DFT results

Compound  Symmetry  System  Functional  Remark  Atomic volume [Å³ per atom]  experiment
Ga6AlN2As5  Cm, #8  -3.6% uniaxial deformation along [010]  PET-OMAD-S (machine-learned potential)  -  18.5  -
Mo3CAs  Cmcm, #63  -  r2SCAN  -  13.6  -
TiGeSi2O8  P3, #143  -  PBEsol  -  17.9  -
MoTaS4  P-6m2, #187  -1.5% uniaxial deformation along [0001]  LDA  -  17.2  -
HgB2C8N8  P-3m1, #164  P = 1.5 GPa  rev-vdW-DF2  -  15.5  -
HgAlSbSe  R3m, #160  -  r2SCAN  -  29.4  -
uranium diantimonide (USb2)  Pa-3, #205  -  r2SCAN  -  35.0  USb2 (P4/nmm): volume 26.59 Å³/atom (diffraction)
SrPtSb2O6  R3, #146  -  r2SCAN  doubtful: it relaxed to a cell whose proportions differ from the given one's by over 8%  17.1  -